crystal  space group  case  experimental value  functional  result
InGaPAs(11-20) slab  R3m, rhombohedral  6.2 Å film  -  DFT-LDA  electron affinity χ 4.77 eV
SiO2  -  (001)-oriented slab, about 9 Å thick, with S for the outermost O  -  HSEsol  calculated band gap 4.07 eV
Mg4ZnO5  R-3m  Al substituting for Zn, 1 in 4  -  GGA-PBE  substitution energy E_sub -0.95 eV
Nb2HfO6  P42/mnm  -  -  SevenNet-0 (machine-learned potential)  enthalpy of formation -2.79 eV/atom
A15 Mo3Pt  Pm-3n  -  -  GGA-PBEsol  density of electronic states g(E) within roughly 0.4 eV on either side of the Fermi level 0.926 states/eV per atom; Hill shear modulus 96.11 GPa; Young's modulus (Voigt–Reuss–Hill average) 259.8 GPa; c11 533.7 GPa; c12 171.4 GPa; c44 61.08 GPa
W  Im-3m  -  volume = 15.85 Å³/atom (298 K, diffraction)  EAM (force field)  V/N 15.9 A^3/atom
ZrTa2(100) slab  I4/mmm, tetragonal  5.0 Å film  -  GGA-PBEsol  density of electronic states g(E) within roughly 0.2 eV on either side of the Fermi level 1.064 states/eV per atom
Nb  Im-3m  (111) surface, 13.2 Å film  Nb (Im-3m): mean surface energy = 2.1 J/m² (high temperature, printed temperature unit doubtful)  PET-MAD-S 1.6 (machine-learned potential)  specific surface energy 2.57 J m⁻²
beta-Zr2N2S  -  neutral Zr interstitial, 40-atom cell  -  GGA-PBEsol  maximum host-atom displacement Δr_max 0.198 Å
SnSi3C4  P-43m  B substituting for C, 1 in 16  -  GGA-PBE  substitution energy E_sub 1.40 eV
Al2AsSb  R3m, rhombohedral  Sn atom occupying an Al lattice site (next to 3 As and 1 Sb), 1 in 16  -  GGA-PBEsol  a-axis length 4.221 Å; c-axis length 41.02 Å; avg. dopant–NN distance (4 neighbors) 2.737 Å; per-atom volume change ΔV/V_0 1.739 %
Ti3AlN4  P-43m, cubic  -  -  GGA-PBEsol  enthalpy of formation -1.42 eV/atom
Al4P3As  Cm  (010) surface, 5.9 Å film  -  rev-vdW-DF2  electron affinity χ 5.30 eV
GaAl3  C2/m, monoclinic  -  -  rev-vdW-DF2  density of electronic states g(E) within roughly 0.2 eV on either side of the Fermi level 0.410 states/eV per atom
B3 AlAs(110) slab  -  10.0 Å film  AlAs (F-43m): electron affinity = 3.5 eV (approximate value)  RPBE  electron affinity χ 4.47 eV
tetragonal MoGe2(110) slab  -  9.4 Å film  -  GGA-PBE  mean distance to the closest neighbouring atom 2.614 Å; slab thickness between the outermost nuclei 7.202 Å; minimum interatomic distance 2.579 Å